First-principles data

According to r2SCAN+rVV10, Sb2O3 (Cmc21) has an average volume per atom of 17.2 Å³ per atom. When Sb2O3 (Fd-3m) is measured, the volume is 17.34 Å³/atom (diffraction).